Highest zone-center phonon (calculated without LO-TO splitting), by material and method

YbC6 (P63/mmc)
- calculated, PET-OMat-S (machine-learned potential): 1486 cm⁻¹
- calculated, PBEsol: 1505 cm⁻¹
- experiment: 1515 cm⁻¹ (stage-1 graphite intercalation compound, 300 K, micro-Raman)

413 MAX phase AlTi4N3
- calculated, PET-MAD, harmonic, on a structure that the potential relaxed and DFT didn't: 594 cm⁻¹
- calculated, BEEF-vdW: 591 cm⁻¹
- calculated, vdW-DF-cx: 619 cm⁻¹
- calculated, PBEsol: 621 cm⁻¹
- calculated, PBE: 595 cm⁻¹
- calculated, LDA: 639 cm⁻¹
- calculated, OFR2: 614 cm⁻¹
- calculated, r²SCAN: 612 cm⁻¹
- experiment: 592 cm⁻¹ (300 K, Raman scattering)
- experiment: 596 cm⁻¹ (highest Raman-active mode, E1g, Raman spectroscopy)

r-BN
- calculated, r2SCAN+rVV10: 1364 cm⁻¹
- calculated, r2SCAN+D4: 1375 cm⁻¹
- calculated, rev-vdW-DF2: 1344 cm⁻¹
- calculated, vdW-DF-cx: 1387 cm⁻¹
- calculated, GFN1-xTB (tight binding): 1255 cm⁻¹
- calculated, optB86b-vdW: 1341 cm⁻¹
- calculated, r²SCAN: 1370 cm⁻¹
- calculated, LDA: 1390 cm⁻¹
- experiment: 1366 cm⁻¹ (rhombohedral, ABC stacking, powder, Raman spectroscopy)

SO2 (Aea2)
- calculated, LDA: 1204 cm⁻¹
- calculated, BEEF-vdW: 1248 cm⁻¹
- calculated, HSE06+D3: 1353 cm⁻¹
- calculated, rev-vdW-DF2: 1235 cm⁻¹
- calculated, HSE06+D3(BJ): 1377 cm⁻¹
- calculated, PBEsol+D3(BJ): 1278 cm⁻¹
- calculated, PET-OMAD-S+D3(BJ) (machine-learned potential): 1277 cm⁻¹
- calculated, r2SCAN+rVV10: 1316 cm⁻¹
- experiment: 1322 cm⁻¹ (infrared absorption)

elpasolite Cs2NaScCl6
- calculated, r2SCAN+rVV10: 304 cm⁻¹
- calculated, PBEsol: 297.9 cm⁻¹
- experiment: 294 cm⁻¹ (Raman spectroscopy)

scheelite-type DyVO4
- calculated, r²SCAN: 849 cm⁻¹
- experiment: 825 cm⁻¹ (Raman)

natroxalate (Na2C2O4)
- calculated, PBEsol: 1642 cm⁻¹
- calculated, HSE06: 1704 cm⁻¹
- calculated, r²SCAN: 1657 cm⁻¹
- experiment: 1643 cm⁻¹ (Raman microprobe)

GdAl3(BO3)4 (R32)
- calculated, r²SCAN: 1354 cm⁻¹
- experiment: 1352 cm⁻¹ (powder, IR absorption in KBr)

K3V(O2)4 (I-42m)
- calculated, r²SCAN: 965 cm⁻¹
- calculated, r2SCAN+rVV10: 966 cm⁻¹
- experiment: 888 cm⁻¹ (powder, room-temperature Raman)

pyrite-type SiP2
- calculated, r²SCAN: 489 cm⁻¹
- calculated, PBEsol: 474.9 cm⁻¹
- experiment: 485 cm⁻¹ (Raman scattering)

HgZnC4N4S4 (I-4)
- calculated, r²SCAN: 2220 cm⁻¹
- calculated, PBEsol: 2178 cm⁻¹
- experiment: 2158 cm⁻¹ (powder, FTIR absorption)

half-Heusler TiNiSn
- calculated, PW91: 243.5 cm⁻¹
- calculated, PBE: 226.8 cm⁻¹
- calculated, r²SCAN: 252 cm⁻¹
- calculated, LDA: 264 cm⁻¹
- calculated, SCAN: 264.5 cm⁻¹
- calculated, PBEsol: 254.2 cm⁻¹
- calculated, rev-vdW-DF2: 242 cm⁻¹
- calculated, SevenNet-0+D3(BJ) (machine-learned potential): 205.1 cm⁻¹
- experiment: 255 cm⁻¹ (Raman spectroscopy)

fluorite CdF2 (Fm-3m)
- calculated, PET-MAD, harmonic, on a structure that the potential relaxed and DFT didn't: 310 cm⁻¹
- calculated, PET-MAD-S 1.6 (machine-learned potential): 310.2 cm⁻¹
- calculated, BLYP: 279 cm⁻¹
- calculated, r²SCAN: 313 cm⁻¹
- calculated, PBE: 285.2 cm⁻¹
- calculated, PBEsol+D3: 305.5 cm⁻¹
- calculated, PBEsol: 302.5 cm⁻¹
- calculated, HSE06: 300 cm⁻¹
- experiment: 315 cm⁻¹ (300 K, Raman scattering)

NdGa3(BO3)4 (R32)
- calculated, r²SCAN: 1341 cm⁻¹
- experiment: 1333 cm⁻¹ (powder, IR absorption in KBr)

chalcopyrite ZnGeP2 (I-42d)
- calculated, HSEsol+SOC: 410.3 cm⁻¹
- calculated, r2SCAN0: 415 cm⁻¹
- calculated, LDA: 393 cm⁻¹
- calculated, PBE: 373 cm⁻¹
- calculated, PET-OMAD, harmonic, on a structure that the potential relaxed and DFT didn't: 385 cm⁻¹
- calculated, PBE0: 406 cm⁻¹
- calculated, r2SCAN-L: 386 cm⁻¹
- calculated, OFR2: 390 cm⁻¹
- experiment: 399 cm⁻¹ (optical phonon spectroscopy)

TmPO4 (I41/amd)
- calculated, LDA: 1076 cm⁻¹
- calculated, r²SCAN: 1069 cm⁻¹
- calculated, HSE06: 1083 cm⁻¹
- calculated, RPBE: 999 cm⁻¹
- calculated, r2SCAN, harmonic: 1069 cm⁻¹
- calculated, PBE0: 1083 cm⁻¹
- calculated, PBE: 1020 cm⁻¹
- calculated, PBEsol: 1048 cm⁻¹
- experiment: 1065 cm⁻¹ (single crystal, 295 K, polarised Raman scattering)
- experiment: 1061 cm⁻¹ (295 K, micro-Raman)